DFT results

GAM predicts that potassium sodium indium silicide (KNaIn2Si2) in P4mm has a volume per atom of 26.9 Å³/atom. r²SCAN+D3(BJ) predicts that CN6O in Pnma (at 8 GPa) has a cell length a of 5.023 angstrom, a unit cell dimension b of 4.984 angstrom, a lattice parameter c of 12.80 angstrom, a density of 2.322 g/cm3, a mean NN distance of 1.169 angstrom and a distance from nitrogen to the closest atom in its first coordination shell of 1.117 angstrom. As measured, CN6O (Pnma) has a = 5.431, b = 5.797, c = 13.8 Å (150 K, diffraction, on the paper's own axes). PET-OMat-S (machine-learned potential) predicts that RbBrF6 in R-3m (+3% biaxial strain in the (10-10) plane, other dimensions held) (remark: without LO-TO splitting) has a highest phonon wavenumber at q = 0 (without LO–TO splitting) of 532 cm⁻¹. Experiment gives unstrained RbBrF6 (R-3) a highest zone-centre phonon of 564 cm⁻¹ (powder, Raman spectroscopy at room temperature). PBEsol0 gives SnS2 in R-3m (+4.5% uniaxial strain along [1-100], other dimensions held) a calculated direct band gap of 2.972 eV. In experiments on unstrained SnS2 (CdI2 type, P-3m1), the smallest direct gap is 2.88 eV (single crystal, forbidden direct transitions, optical absorption).